Computed values

Ba4HF3Cl4 (space group I-42m) was studied in PBE, where its energy of formation equals -2.86 eV per atom.
AlIn5P6 (space group P31m) was studied in PET-OMAD-S (machine-learned potential), where its energy of formation equals -0.26 eV per atom.
A sheet of PdTa2S3Te3 was studied in MACE-MPA-0 (machine-learned potential), where its energy of formation equals -0.59 eV per atom.
Within PBEsol, InGaAlP3 (space group Imm2) is found to have an energy of formation of -0.38 eV per atom.
In3Ga3As5P (space group Cm) was studied in r2SCAN (remark: doubtful: it includes the strain energy of another functional's geometry), where its energy of formation equals -0.39 eV per atom.
Within LDA, beta-Cu2HgI4 (space group I-42m) (remark: doubtful: it includes the strain energy of another functional's geometry) is found to have an energy of formation of -0.46 eV per atom.
Within PBE, La6In2CO (space group P4/mmm) is found to have an energy of formation of -0.90 eV per atom.
Within vdW-DF-cx, Hf2ZrS2Se2Te2 (space group C2) (remark: doubtful: it includes the strain energy of another functional's geometry) is found to have an energy of formation of -1.28 eV per atom.
MgCdInGa3O8 (space group R3m) was studied in PW91, where its energy of formation equals -1.93 eV per atom.
ilmenite-type cadmium metastannate was studied in PBE+D3(BJ), where its energy of formation equals -1.49 eV per atom.
CsTlTiF6 (space group P3m1) was studied in PBEsol, where its energy of formation equals -3.02 eV per atom.
Pd3Hg (space group P63/mmc) was studied in MS2 (remark: doubtful: it includes the strain energy of another functional's geometry), where its energy of formation equals -0.13 eV per atom.
Within PBE, TiW (space group Cmmm) (remark: doubtful: it includes the strain energy of another functional's geometry) is found to have an energy of formation of 0.01 eV per atom.
Within PBEsol, Ni3Al4 (space group C2/m) is found to have an energy of formation of -0.41 eV per atom.
A-type lutetium(III) oxide was studied in MACE-MPA-0+D3(BJ) (machine-learned potential), where its energy of formation equals -3.88 eV per atom. When Lu2O3 (Ia-3) is measured, the formation enthalpy is -1878 kJ/mol, or -3.892 eV/atom (298 K).
Hf3As2S3 (space group P-62m) was studied in MACE-MPA-0 (machine-learned potential), where its energy of formation equals -1.10 eV per atom.
Within PBEsol+D3, β-trisilicon tetranitride (remark: doubtful: it includes the strain energy of another functional's geometry) is found to have an energy of formation of -1.42 eV per atom. When Si3N4 (P63/m) is measured, the formation enthalpy is -828 kJ/mol (powder, 298.15 K, fluorine combustion calorimetry).
Within PBEsol, Sr4Ca4SnGe3 (space group Pm) is found to have an energy of formation of -0.64 eV per atom.
Within PBEsol, a sheet of ZnCo3Br8 is found to have an energy of formation of -0.53 eV per atom.
A sheet of MoSeTe (space group P-3m1) (number of layers: 1) was studied in r2SCAN (remark: doubtful: it includes the strain energy of another functional's geometry), where its energy of formation equals -0.49 eV per atom.
TiPdGe (space group P-62m) was studied in PBEsol, where its energy of formation equals -0.76 eV per atom.
pyrite titania was studied in LAK (remark: doubtful: it includes the strain energy of another functional's geometry), where its energy of formation equals -3.18 eV per atom. In experiments on TiO2 (phase not stated), the formation enthalpy is -944.7 kJ/mol, or -3.2639 eV/atom (from enthalpy of combustion of the metal).
Within LDA, Al3InAs2Sb2 (space group Fmm2) is found to have an energy of formation of -0.23 eV per atom.
yttrium indate (space group Pm) was studied in r2SCAN, where its energy of formation equals -2.79 eV per atom.
lutetium sesquiselenide (space group Immm) was studied in PET-MAD-S 1.6 (machine-learned potential), where its energy of formation equals -2.08 eV per atom.
iron diantimonide (space group Pnnm) was studied in PET-OMat-S (machine-learned potential), where its energy of formation equals -0.03 eV per atom. Experimentally, it has a formation enthalpy of -15.1 kJ/mol, or -0.0522 eV/atom (298 K).
Within PET-OMat-S (machine-learned potential), PtSSe (space group P-3m1) (remark: doubtful: it includes the strain energy of another functional's geometry) is found to have an energy of formation of -0.34 eV per atom.
La4HfTi3O14 (space group R-3m) was studied in r2SCAN, where its energy of formation equals -3.72 eV per atom.
InAl2AsSb2 (space group Cm) was studied in revTPSS (remark: doubtful: it includes the strain energy of another functional's geometry), where its energy of formation equals -0.15 eV per atom.
Rb2KB2Ta3O12 (space group Amm2) was studied in LDA (remark: doubtful: it includes the strain energy of another functional's geometry), where its energy of formation equals -2.99 eV per atom.
ellisite (Tl3AsS3) was studied in PBE, where its energy of formation equals -0.32 eV per atom.
A sheet of WMoS4 (space group Pm) (number of layers: 1) was studied in PBE+D3(BJ), where its energy of formation equals -0.89 eV per atom.